{"compound": "Ti4Pt4GeSi3", "space_group": "R3m", "system": "neutral V_Si (site 1 of 3), 36-atom cell", "method": "r2SCANh", "remark": "doubtful", "theoretical widest gap near the Fermi level [eV]": 0.239, "theoretical gap between filled and empty levels [eV]": 0.000}
{"compound": "tetragonal SrHfO3", "space_group": "I4/mcm", "method": "SCAN+rVV10", "theoretical widest gap near the Fermi level [eV]": 4.573, "theoretical gap between filled and empty levels [eV]": 4.573, "measured": "SrHfO3 (cubic perovskite, Pm-3m): band gap = 6.1 eV"}
{"compound": "SnSi2N4", "space_group": "Cc", "method": "r2SCAN", "theoretical widest gap near the Fermi level [eV]": 2.679, "theoretical gap between filled and empty levels [eV]": 2.679}
{"compound": "Cd5Zn2Se2Te5", "space_group": "R3m", "method": "HSE06", "theoretical widest gap near the Fermi level [eV]": 1.147, "theoretical gap between filled and empty levels [eV]": 1.147}
{"compound": "α-GeTe", "space_group": "R3m", "system": "Ru_Ge, 1 in 16", "method": "HSE06", "theoretical widest gap near the Fermi level [eV]": 0.584, "theoretical gap between filled and empty levels [eV]": 0.584, "measured": "undoped GeTe (R3m): optical gap = 0.5 eV"}
{"compound": "MgHgZn3Te5", "space_group": "R3m", "system": "Ga substituting for Mg, 1 in 4", "method": "r2SCAN", "theoretical widest gap near the Fermi level [eV]": 0.597, "theoretical gap between filled and empty levels [eV]": 0.000}
{"compound": "BaCaSbBr", "space_group": "R-3m", "method": "HSE06", "theoretical widest gap near the Fermi level [eV]": 2.599, "theoretical gap between filled and empty levels [eV]": 2.599}
{"compound": "rhombohedral CdRb4P2", "space_group": "R-3m, No. 166", "system": "K incorporated on the Rb sublattice (9-fold site), site fraction 1/16", "method": "HSE06", "theoretical widest gap near the Fermi level [eV]": 1.293, "theoretical gap between filled and empty levels [eV]": 1.293}
{"compound": "zircon-type ScVO4", "space_group": "I41/amd", "method": "CAM-B3LYP", "theoretical widest gap near the Fermi level [eV]": 7.385, "theoretical gap between filled and empty levels [eV]": 7.385, "measured": "optical gap = 3.49 eV (77 K, lowest band of the luminescence excitation spectrum)"}
{"compound": "Y2CI2", "space_group": "R-3m", "system": "neutral C_I, 35-atom cell", "method": "HSE06+D3(BJ)", "theoretical widest gap near the Fermi level [eV]": 0.598, "theoretical gap between filled and empty levels [eV]": 0.000}
{"compound": "InGa5P5As", "space_group": "Cm", "system": "Se_P (site 5 of 5), 1 in 15", "method": "r2SCAN+D3(BJ)", "theoretical widest gap near the Fermi level [eV]": 0.592, "theoretical gap between filled and empty levels [eV]": 0.000}
{"compound": "AsNbO4", "space_group": "P-1", "system": "Ni substituting for As, 1 in 6", "method": "r2SCAN", "remark": "doubtful: this method may have relaxed the cell to another structure than the given one", "theoretical widest gap near the Fermi level [eV]": 0.944, "theoretical gap between filled and empty levels [eV]": 0.548}
{"compound": "4H-SiC", "space_group": "P6_3mc", "system": "Ge_Si (site 2 of 2), 1 in 16", "method": "GW (G0W0@r2SCAN)", "theoretical widest gap near the Fermi level [eV]": 3.160, "theoretical gap between filled and empty levels [eV]": 3.160, "measured": "undoped SiC (4H polytype, P63mc): band gap = 3.26 eV"}
{"compound": "SiO2", "space_group": "P1", "system": "Se_O (site 8 of 8), 1 in 40", "method": "DD-r2SCANH", "theoretical widest gap near the Fermi level [eV]": 8.507, "theoretical gap between filled and empty levels [eV]": 8.507, "measured": "undoped SiO2 (P3121): band gap = 8.6 eV (XPS valence edge plus core-level electron energy loss onset)"}
{"compound": "Bi5SbS3Te6", "system": "neutral V_S (site 2 of 3) in a sheet, 30-atom cell", "method": "PBEsol", "theoretical widest gap near the Fermi level [eV]": 0.409, "theoretical gap between filled and empty levels [eV]": 0.409}
{"compound": "InGa3Al2N6", "space_group": "C222", "method": "PBEsol+D3(BJ)", "theoretical widest gap near the Fermi level [eV]": 1.750, "theoretical gap between filled and empty levels [eV]": 1.750}
{"compound": "TeO3", "space_group": "P6_322", "system": "substitutional vanadium on the tellurium site, 1 in 12", "method": "HSE06", "theoretical widest gap near the Fermi level [eV]": 1.135, "theoretical gap between filled and empty levels [eV]": 0.478, "net spin moment of the cell [μB]": 1, "largest spin moment on one atom [μB]": 0.214, "measured": "undoped TeO3 (R-3c): optical gap = 3.1 eV (at an unstated temperature, by diffuse reflectance)"}
{"compound": "Hf3Si3N8", "space_group": "C2", "method": "LAK", "theoretical widest gap near the Fermi level [eV]": 2.451, "theoretical gap between filled and empty levels [eV]": 2.451}
{"compound": "MnGa2O4", "space_group": "I-4", "system": "neutral V_O, 35-atom cell", "method": "r2SCAN+rVV10", "theoretical widest gap near the Fermi level [eV]": 1.688, "theoretical gap between filled and empty levels [eV]": 1.688}
{"compound": "MnCrAlO4 spinel", "space_group": "Imma", "system": "neutral V_Mn, 28-atom cell", "method": "HSE06", "theoretical widest gap near the Fermi level [eV]": 2.748, "theoretical gap between filled and empty levels [eV]": 0.308, "net spin moment of the cell [μB]": 5, "largest spin moment on one atom [μB]": 4.242}
{"compound": "MgAl2O4", "space_group": "Cmcm", "method": "TPSS", "theoretical widest gap near the Fermi level [eV]": 5.389, "theoretical gap between filled and empty levels [eV]": 5.389}
{"compound": "GaAl7P4As4", "space_group": "P1", "method": "r2SCAN", "theoretical widest gap near the Fermi level [eV]": 1.720, "theoretical gap between filled and empty levels [eV]": 1.720}
{"compound": "Cu2ZnSnS4", "space_group": "I-4", "system": "Ca_Zn, 1 in 4", "method": "HSE06", "theoretical widest gap near the Fermi level [eV]": 1.400, "theoretical gap between filled and empty levels [eV]": 1.400}
{"compound": "HfS3", "space_group": "P2_1/m", "system": "Ru_S (site 2 of 3), 8.33% Ru", "method": "DD-RSH-CAM", "theoretical widest gap near the Fermi level [eV]": 1.647, "theoretical gap between filled and empty levels [eV]": 1.647, "net spin moment of the cell [μB]": 2, "largest spin moment on one atom [μB]": 1.434, "measured": "undoped HfS3 (ZrSe3 type, P21/m): optical gap = 1.95 eV (diffuse reflectance spectroscopy)"}